Compound; Space group; Method; Remark; Result; experiment
trigonal Zn2CaN2; P-3m1, #164; HSE06; with a line 94% as strong at 161 cm⁻¹; HSE06 main Raman peak position in the region above 50 cm⁻¹ 419 cm^-1; -
4H-carborundum; -; HSE06; -; "HSE06 main Raman peak position in the region above 50 cm⁻¹ 792 cm^-1; Raman scattering efficiency of the strongest peak above 50 cm⁻¹ (HSE06) 58.7 10⁻⁹ per cm and steradian; HSE06 Raman efficiency summed over all non-longitudinal modes above 50 cm⁻¹ 156.9 10⁻⁹ per cm and steradian; fraction of the total integrated Raman intensity in the strongest peak (HSE06) 37 %; maximum phonon frequency ω_max at Γ (HSE06, no NAC) 943 cm^-1"; SiC (3C (zinc blende), F-43m): highest zone-centre phonon 797.5 cm⁻¹ (292 K, FTIR reflectance)